First-principles data

formula	symmetry	case	method	remark	result	measured
TaSiC2	P63mc, no. 186	-	PET-OMat-S (machine-learned potential)	-	G_VRH 88.37 GPa; Hill-averaged Young's modulus 229.8 GPa; elastic stiffness constant C11 343.3 GPa; elastic stiffness constant C12 109.6 GPa; elastic stiffness constant C13 113.3 GPa; elastic stiffness constant C33 367.4 GPa	-
SrCu2Ga	R-3m	-	r²SCAN	doubtful: it includes the strain energy of another functional's geometry	formation energy -0.28 eV per atom	-
FeNiB2	-	(010) surface slab, thickness ≈ 7 Å, indices referred to the ordered cell, Mn substituted for the outermost Fe	PBEsol	-	avg. NN distance r_NN 1.922 Å; thickness excluding van der Waals radii 5.798 Å; substituent–host NN distance in the slab 2.072 Å	-
BaRu2P2	I4/mmm	(101) surface, 11.4 Å film	PBEsol	-	avg. NN distance r_NN 2.497 Å; height difference between the highest and lowest nuclei in the film 10.19 Å; shortest interatomic distance 2.252 Å	-
hexagonal Gd2O3	-	V_O (q = 0) (6-fold site), O-rich limit, 30-atom supercell	PBEsol	-	defect formation energy 6.07 eV	-
CuPt-ordered InAlP2	-	Sn_In, substitution level 1/7	LDA	-	calculated maximum bandgap in the neighbourhood of the Fermi energy 1.029 eV; calculated HOMO-LUMO energy gap ΔE_HL 0.000 eV	Al0.5In0.5P (alloy, F-43m): smallest direct gap 2.69 eV (film, 5 K)
ZnLa2TiO6	R-3, no. 148	V_La (q = 0), vs. pure elements, 30 atoms/cell	PBE	-	defect formation energy 11.69 eV	-
monoclinic AlNbO4	C2/m	As substituting for O (site 2 of 4), 1 in 32	PBE	doubtful	net spin magnetization integrated over the cell 0.111 μB; maximum site-projected spin moment 0.030 μB	-
Tl2WCl6	Fm-3m, no. 225	(110) facet, 10.7 Å slab	PBE	-	average DOS within approximately ±0.2 eV of the Fermi level 1.283 states/eV per atom	-
S	P3221, no. 154	I_S, substitution level 1/27	PBE	-	net spin magnetization integrated over the cell 0.999 μB; maximum site-projected spin moment 0.178 μB	-
AuCuSn8	C222	(100) surface, 12.9 Å film	PBEsol	-	electron work function 4.25 eV	-
TaWC	P3m1, no. 156	(11-20) facet, 7.7 Å slab	PBEsol	-	average DOS within approximately ±0.2 eV of the Fermi level 0.738 states/eV per atom	-
thortveitite (Sc2Si2O7)	C2/m	-	SevenNet-0 (machine-learned potential)	-	cell volume per atom 11.8 Å³ per atom	volume 11.47 Å³/atom (diffraction)
Pt2CdSn	P-6m2, no. 187	(11-20) facet, 6.2 Å slab	r²SCAN	doubtful: it includes the strain energy of another functional's geometry	specific surface energy 1.06 J m-2	-
Zr8N8Cl6IBr	-	sheet	PBE	-	effective mass of electrons 0.32 m_0	-
cubic PdSe2	-	(001) facet, 6.2 Å slab	PBEsol	doubtful: it includes the strain energy of another functional's geometry	specific surface energy 0.53 J m-2	-
Mg2CdZnTe4	P3m1	neutral Zn vacancy, 32-atom cell	PBEsol	-	average outward displacement of the defect's nearest neighbors -0.096 Å; maximum change in position of a host atom 0.440 Å	-
CuPt-ordered In2PAs	-	Pb_In (next to 3 As and 1 P), substitution level 1/14	r²SCAN	-	a-axis length 4.263 Å; unit cell dimension c 21.03 Å; average distance from the impurity site to the 4 nearest atoms 2.736 Å; ΔV_atom/V_atom 1.942 %	-
chalcopyrite ZnGeAs2	-	V_Ge (q = 0), vs. pure elements, 32 atoms/cell	PBE	doubtful: it includes the strain energy of another functional's geometry	defect formation energy 2.42 eV	-
Hf2S	P63/mmc, no. 194	-	PBE	-	cell volume per atom 19.5 Å³ per atom	-
ScAlO3	R32, no. 155	-	rSCAN	-	calculated band gap 5.03 eV	-
Ti4AlGeC2	P-6m2, no. 187	In_Ge, substitution level 1/4	WC	doubtful: it includes the strain energy of another functional's geometry	ΔE_sub 0.85 eV	-
WSTe	R3m, no. 160	atomically thin sheet, 1L	LDA	doubtful	ionization potential (IP) 4.40 eV	-
GeSn3Si2N8	Pm	-	PBE	-	formation energy -0.12 eV per atom	-